First-principles data

* rhombohedral AlBP2 (#160), +2% uniaxial strain along [0001], other dimensions held: r²SCAN (remark: without LO-TO splitting) ω_max(Γ) 686 cm-1
* trigonal dimolybdenum carbide (Mo2C) (#162): HSE (remark: without LO-TO splitting) ω_max(Γ) 696 cm-1
* orthorhombic Ga2IrSc (#63), +3% uniaxial strain along [010]: GGA-PBEsol (remark: without LO-TO splitting) ω_max(Γ) 243 cm-1
* rhombohedral Al2LuO6Y (#148): SevenNet-l3i5 (machine-learned potential) (remark: without LO-TO splitting) ω_max(Γ) 660 cm-1
* NbRuPtCu (Pmmm): GGA-PBEsol (remark: without LO-TO splitting) ω_max(Γ) 222 cm-1
* ZrS2 (Pca21): MACE-MPA-0 (machine-learned potential) (remark: without LO-TO splitting) ω_max(Γ) 325 cm-1 [lab value: ZrS2 (P-3m1): highest zone-centre phonon 335 cm⁻¹ (Raman at room temperature)]
* tetragonal Cu2O2Sr (#141), +0.5% biaxial strain in the (001) plane: GGA-PBEsol (remark: without LO-TO splitting) ω_max(Γ) 612 cm-1
* rhombohedral ordered Cd0.75Hg0.25S0.75Se0.25 (#160): Stillinger-Weber (force field) (remark: without LO-TO splitting) ω_max(Γ) 366 cm-1